crystal  space group  case  functional  remark  result  experimental value
InGaSe3  R3m, No. 160  -  r2SCAN  -  CBM effective mass 0.13 m_0  -
cubic inverse perovskite Ca3GeO  -  -  HSE03  -  volume 21.1 Å³/atom  volume = 21.14 Å³/atom (diffraction)
Mo2NiPt  Pmm2, No. 25  (1+1) SL  PBEsol  -  volume 13.9 Å³/atom  -
CoNiCuSn  Amm2, No. 38  (1+1) SL  vdW-DF-cx  -  magnetization M 0.00 μB/atom  -
TiPdNiAl  F-43m, No. 216  -  r2SCAN  -  calculated bandgap 0.00 eV  -
Ti6ZnSn  P4/mmm  1 + 1 superlattice  PBEsol  -  volume 16.4 Å³/atom  -
MnPdAl2  P4/mmm, No. 123  -  PBEsol  -  a-axis lattice constant 2.825 Å; unit-cell edge length c 6.696 Å; mass density 6.693 g/cm^3; mean NN distance 2.587 Å; average distance from Pd to its 12 nearest neighbors 2.706 Å  -
tetragonal GeP  I4mm  -  WC  -  N(E) within ~0.4 eV of E_F 0.216 states/eV per atom  -
TaFe2Ni2Zn  P-4m2, No. 115  (2+2) SL  PBEsol  -  B_0 216 GPa  -
Na2SrCaSb2  P-4m2, No. 115  (1+1) SL  PBEsol  -  formation energy per atom -0.76 eV/atom  -
ZrTaSTe3  P3m1  -  OFR2  -  N(E) within ~0.4 eV of E_F 0.449 states/eV per atom  -
Zr4Co3Ga  P4/mmm, No. 123  -  SOGGA11  -  formation energy per atom -0.37 eV/atom  -
RhAuIn4  P4/mmm, No. 123  -  r2SCAN-L  -  volume 22.8 Å³/atom  -
LaAuO2  P63/mmc, No. 194  -  r2SCAN  -  mass density 7.889 g/cm^3; mean NN distance 2.114 Å; a-axis lattice constant 3.875 Å; unit-cell edge length c 11.91 Å; average distance from La to its 6 nearest neighbors 2.439 Å  -
Cr4BC  P4/nbm, No. 125  (1+1) SL  LDA  doubtful: it includes the strain energy of another functional's geometry  formation energy per atom -0.20 eV/atom  -
MgAlY6C2  P4/mmm, No. 123  (1+1) SL  PBEsol  -  calculated bandgap 0.00 eV  -